Calculated properties

crystal	symmetry	method	result	measured
tetragonal LaThBe4C4	P4/mmm, #123	r²SCAN	magnetic moment 0.00 μB per atom	-
β-B2O3	Cmc21, #36	r²SCAN	volume 7.5 Å³ per atom	B2O3 (P3121): volume 9.05 Å³/atom (diffraction)
orthorhombic HgIBr	Cmc21, #36	HSE06+D3	magnetic moment 0.00 μB per atom	-
orthorhombic CsPd2AuTe4	Cmmm, #65	PBE	magnetic moment 0.00 μB per atom	-